First-principles data

Calculations on Cl3 Fe1 Rb1 (space group Pm-3m, #221) (under uniaxial strain of +0.75% in the [001] direction) with HSE06 yield a highest spin magnetic moment among all atomic sites of 3.586 μ_B. Experimentally, unstrained Cl3 Fe1 Rb1 (P63/mmc) has an ordered moment of 2 μB (for Fe, 1.6 K, neutron powder diffraction).
Calculations on CsCrP2S7 (space group C2) with r2SCAN yield a highest spin magnetic moment among all atomic sites of 2.846 μ_B.